Q: What does DFT (PBEsol) give for HfZrSe4 (space group R-3m) (+3% biaxial strain in the (0001) plane)?
A: The a is 5.096 angstrom, the lattice parameter c is 17.61 angstrom, the crystallographic density D_x is 7.367 g/cm3, the mean nearest-neighbor separation is 2.643 angstrom, the distance from hafnium to the closest atom in its first coordination shell is 2.624 angstrom and the distance from hafnium to the furthest atom in its first coordination sphere is 2.955 angstrom.

In experiments on BaZrS3 (Pnma), a = 7.061, b = 9.977, c = 7.014 Å (powder XRD, on the paper's own axes).
Task: estimate the DFT (PBE) result for GdFeO3-type barium zirconium trisulfide ((010) plane strained biaxially by -4.5%).
Answer: a 6.845 angstrom, lattice constant b 10.51 angstrom, lattice parameter c 6.711 angstrom, crystallographic density D_x 4.469 g/cm3, mean nearest-neighbor separation 2.641 angstrom and distance from barium to the closest atom in its first coordination shell 3.117 angstrom

Q: What does PBE+D3(BJ) give for trigonal WSSe (space group P3m1)?
A: The a is 3.215 angstrom, the lattice parameter c is 24.94 angstrom, the crystallographic density D_x is 8.775 g/cm3 and the mean nearest-neighbor separation is 2.462 angstrom.

Experimentally, SnAuLi2 (F-43m) at ambient pressure has a = 6.438 Å (diffraction).
Q: What does DFT (PBEsol) give for cubic SnAuLi2 (space group F-43m) (at 1.5 GPa)?
A: The a is 6.405 angstrom, the crystallographic density D_x is 8.330 g/cm3, the mean nearest-neighbor separation is 2.774 angstrom, the distance from gold to the closest atom in its first coordination shell is 2.774 angstrom, the distance from gold to the furthest atom in its first coordination sphere is 2.774 angstrom and the dilatation ΔV/V is -2.128 %.

Measurements on HfC (Fm-3m) at ambient pressure find a density of 12.2 g/cm³ (ceramic, bulk density).
Task: estimate the DFT (PBE) result for hexagonal hafnium monocarbide (space group P63/mmc) (at 10 GPa).
Answer: a 3.213 angstrom, lattice parameter c 5.701 angstrom, crystallographic density D_x 12.41 g/cm3, mean nearest-neighbor separation 2.339 angstrom and average nearest-neighbor distance at the 6-coordinate Hf site 2.339 angstrom

Task: estimate the DFT (r2SCAN) result for monoclinic Ti6CN5 (space group C2/m) ((100) plane strained biaxially by +2.25%).
Answer: a 5.167 angstrom, lattice constant b 9.229 angstrom, lattice parameter c 5.330 angstrom, crystallographic density D_x 5.140 g/cm3, mean nearest-neighbor separation 2.122 angstrom and distance from nitrogen to the closest atom in its first coordination shell 2.137 angstrom

Task: estimate the PBE+D3(BJ) result for rhombohedral Ga2Se2Te (space group R3m).
Answer: a 3.753 angstrom, lattice parameter c 28.29 angstrom, crystallographic density D_x 6.136 g/cm3 and mean nearest-neighbor separation 2.628 angstrom

Q: What does DFT (PBEsol) give for hexagonal CoTi (space group P-6m2)?
A: The a is 2.828 angstrom, the lattice parameter c is 3.756 angstrom, the crystallographic density D_x is 6.817 g/cm3 and the mean nearest-neighbor separation is 2.489 angstrom.

Q: What does PBE+U give for monoclinic NiAuY2O6 (space group P21/c)?
A: The a is 5.386 angstrom, the lattice constant b is 5.979 angstrom, the lattice parameter c is 9.257 angstrom and the β (conventional cell) is 125.5 °.

Task: estimate the PBE+U result for monoclinic FeCu2F5 (space group C2/c).
Answer: a 10.76 angstrom, lattice constant b 5.361 angstrom, lattice parameter c 7.398 angstrom and β (conventional cell) 108.2 °

Experiment gives PdSi (Pnma) a = 5.65, b = 3.4, c = 6.15 Å (powder, X-ray diffraction, on the paper's own axes). Experiment gives unstrained PdSi (MnP type, Pnma) a density of 7.693 g/cm³ (X-ray density).
Task: estimate the DFT (PBE) result for MnP-type palladium monosilicide (space group Pnma) ((001) plane strained biaxially by -1.5%).
Answer: a 5.532 angstrom, lattice constant b 3.421 angstrom, lattice parameter c 6.269 angstrom, crystallographic density D_x 7.532 g/cm3, mean nearest-neighbor separation 2.446 angstrom and distance from palladium to the closest atom in its first coordination shell 2.446 angstrom

Q: What does DFT (PBE) give for monoclinic In2Sc3YN6 (space group Cm) (ε_[100] = -2.25%, uniaxial)?
A: The a is 14.07 angstrom, the lattice constant b is 3.323 angstrom, the lattice parameter c is 6.560 angstrom, the crystallographic density D_x is 5.957 g/cm3, the mean nearest-neighbor separation is 2.237 angstrom and the distance from indium to the closest atom in its first coordination shell is 2.249 angstrom.

Task: estimate the DFT (PBEsol) result for orthorhombic Ni3Co3Mo2 (space group Pmmm).
Answer: a 3.486 angstrom, lattice constant b 3.648 angstrom, lattice parameter c 7.112 angstrom, crystallographic density D_x 10.00 g/cm3 and mean nearest-neighbor separation 2.487 angstrom

Q: What does DFT (PBE) give for hexagonal ordered Sn0.5Ge0.5 (space group P63/mmc)?
A: The a is 4.114 angstrom, the lattice parameter c is 6.865 angstrom, the crystallographic density D_x is 6.315 g/cm3 and the mean nearest-neighbor separation is 2.930 angstrom.

Task: estimate the DFT (PBEsol) result for tetragonal ScLa (space group P4/mmm) ((001) plane strained biaxially by -2%).
Answer: a 3.546 angstrom, lattice parameter c 4.491 angstrom, crystallographic density D_x 5.408 g/cm3, mean nearest-neighbor separation 3.366 angstrom, distance from lanthanum to the closest atom in its first coordination shell 3.366 angstrom and distance from lanthanum to the furthest atom in its first coordination sphere 3.546 angstrom

Task: estimate the PBE+U result for orthorhombic Co2Cr2Na3O8 (space group Pmmn).
Answer: a 2.942 angstrom, lattice constant b 11.02 angstrom and lattice parameter c 10.06 angstrom

In experiments on unstrained Ti4AlN3 (413 MAX phase, P63/mmc), the density is 4.7 g/cm³. In experiments on unstrained Ti4AlN3 (P63/mmc), a = 2.99, c = 23.37 Å.
Task: estimate the DFT (PBEsol) result for Ti4AlN3 (space group P63/mmc) (+0.8% biaxial strain in the (0001) plane).
Answer: a 2.989 angstrom, lattice parameter c 23.15 angstrom, crystallographic density D_x 4.829 g/cm3, mean nearest-neighbor separation 2.172 angstrom, distance from titanium to the closest atom in its first coordination shell 2.057 angstrom and distance from titanium to the furthest atom in its first coordination sphere 2.126 angstrom

Q: What does DFT (PBEsol) give for tetragonal ZnPdMg2 (space group P4/mmm)?
A: The a is 3.209 angstrom, the lattice parameter c is 6.335 angstrom, the crystallographic density D_x is 5.611 g/cm3, the mean nearest-neighbor separation is 2.744 angstrom, the distance from zinc to the closest atom in its first coordination shell is 2.817 angstrom and the distance from zinc to the furthest atom in its first coordination sphere is 3.209 angstrom.

Task: estimate the DFT (PBE) result for In2GaAsSb2 (space group P3m1) (at 6 GPa).
Answer: a 4.329 angstrom, lattice parameter c 10.63 angstrom, crystallographic density D_x 5.947 g/cm3, mean nearest-neighbor separation 2.600 angstrom, distance from gallium to the closest atom in its first coordination shell 2.592 angstrom and distance from gallium to the furthest atom in its first coordination sphere 2.628 angstrom

Q: What does DFT (PBE) give for triclinic AlGa4AsPSb3 (space group P1)?
A: The a is 7.302 angstrom, the lattice constant b is 8.460 angstrom, the lattice parameter c is 9.445 angstrom, the crystallographic density D_x is 4.845 g/cm3 and the mean nearest-neighbor separation is 2.533 angstrom.

Q: What does DFT (PBE) give for tetragonal Zr3Hf2CN4 (space group I4mm) (ε_[110] = +2%, uniaxial)?
A: The a is 3.273 angstrom, the lattice parameter c is 22.95 angstrom, the crystallographic density D_x is 9.439 g/cm3, the mean nearest-neighbor separation is 2.269 angstrom, the distance from zirconium to the closest atom in its first coordination shell is 2.284 angstrom and the distance from zirconium to the furthest atom in its first coordination sphere is 2.347 angstrom.

In experiments on CdS (greenockite, hexagonal, P63mc) at ambient pressure, the density is 4.82 g/cm³.
Task: estimate the DFT (PBE) result for hexagonal cadmium(II) sulfide (space group P63mc) (at 1.5 GPa).
Answer: a 4.164 angstrom, lattice parameter c 13.58 angstrom, crystallographic density D_x 4.707 g/cm3, mean nearest-neighbor separation 2.548 angstrom, distance from sulfur to the closest atom in its first coordination shell 2.547 angstrom and distance from sulfur to the furthest atom in its first coordination sphere 2.550 angstrom

Q: What does DFT (PBE) give for B2AsSb (space group R3m)?
A: The a is 3.575 angstrom, the lattice parameter c is 17.53 angstrom, the crystallographic density D_x is 5.604 g/cm3 and the mean nearest-neighbor separation is 2.134 angstrom.

Q: What does DFT (PBE) give for tetragonal ordered Hf0.5Zr0.5O2 (space group P-4m2)?
A: The a is 3.608 angstrom, the lattice parameter c is 5.247 angstrom, the crystallographic density D_x is 8.113 g/cm3, the mean nearest-neighbor separation is 2.077 angstrom, the distance from oxygen to the closest atom in its first coordination shell is 2.076 angstrom and the distance from oxygen to the furthest atom in its first coordination sphere is 2.077 angstrom.